Simulation summary

Calculations on CsHgScS<sub>3</sub> (Cmcm) with HSE yield a calculated band gap of 2.98 eV. Calculations on demicheleite-(Cl) (bismuth sulfochloride) (Pnma) with DD-r2SCANH with spin-orbit coupling yield a calculated band gap of 2.21 eV. As measured, it has a band gap of 1.89 eV (SbSI type). With HSE, we obtain for K<sub>2</sub>CaSnTe<sub>4</sub> (I-42m) a calculated band gap of 1.75 eV. With r2SCAN+rVV10, we obtain for NaLiRa<sub>2</sub>F<sub>6</sub> (P4/mmm) a calculated band gap of 7.49 eV. Calculations on Li2GeO3 (C2/c) with r²SCAN yield a calculated band gap of 5.36 eV. In experiments on Li2GeO3 (Cmc21), the optical gap is 6.0 eV. Calculations on GeF<sub>2</sub> (germanium difluoride) (P2<sub>1</sub>2<sub>1</sub>2<sub>1</sub>) with r2SCAN+rVV10 yield a calculated band gap of 4.43 eV. Calculations on WReC (P6<sub>3</sub>mc) with r²SCAN yield a calculated band gap of 0.00 eV. Calculations on MgGeSb2I4 (P3m1) with HSE06+D3 yield a calculated band gap of 1.35 eV. With HSE, we obtain for Ra<sub>2</sub>YPaO<sub>6</sub> (Fm-3m) a calculated band gap of 5.50 eV. Calculations on VMoSi<sub>4</sub> (P4/mmm) with r²SCAN yield a calculated band gap of 0.00 eV. Calculations on zinc-blende boron arsenide with r²SCAN yield a calculated band gap of 1.38 eV. When it is measured, the band gap is 1.82 eV (zincblende). Calculations on Rb2Te3 (Cmc21) with HSE yield a calculated band gap of 1.14 eV.